[HSE06@PBE] tetragonal cadmium zinc telluride (CdZnTe2) (P-4m2), +1.6% strain along the [001] axis, no transverse cell relaxation: theoretical band-gap energy = 1.37 eV
[PET-OMat-S (machine-learned potential)] trigonal titanium niobium carbide (Ti2Nb4C3) (P-3m1): polycrystalline shear modulus in the Voigt-Reuss-Hill approximation = 61.49 GPa, VRH Young's modulus = 165.5 GPa, elastic tensor component C11 = 352.0 GPa, elastic tensor component C12 = 106.7 GPa, elastic tensor component C13 = 91.80 GPa, elastic tensor component C33 = 325.9 GPa
[PET-OMAD-S (machine-learned potential)] cubic Laves phase ZrMo2, uniaxial strain ∥ [110]: +1.6%: V/N = 17.8 Å³/atom; vs experimental value: unstrained ZrMo2 (Fd-3m): volume 18.20 Å³/atom (diffraction)
[r²SCAN] GeSe (germanium selenide), sheet, biaxial strain ε∥ = +6%: ionization energy = 5.47 eV
[MACE-MPA-0 (machine-learned potential)] monoclinic iron cobalt boride (FeCoB2) (Cc): polycrystalline transverse sound velocity = 4.533 km s⁻¹, Debye characteristic temperature from elastic data = 757.8 K
[PBEsol] monoclinic barium calcium magnesium arsenide (BaCaMg4As4) (P2/m): minimum distance from Ba to its nearest neighbors = 3.209 angstrom, longest Ba bond length in the first coordination shell = 3.237 angstrom
[PBEsol] TaAsCl, sheet: mean density of states in a window of roughly ±0.2 eV centred on EF = 0.489 states/eV per atom
[PET-OMat-S (machine-learned potential)] trigonal gallium aluminum nitride (GaAl2N3) (P3m1), biaxially strained by +1% in the (11-20) plane: V/N = 11.2 Å³/atom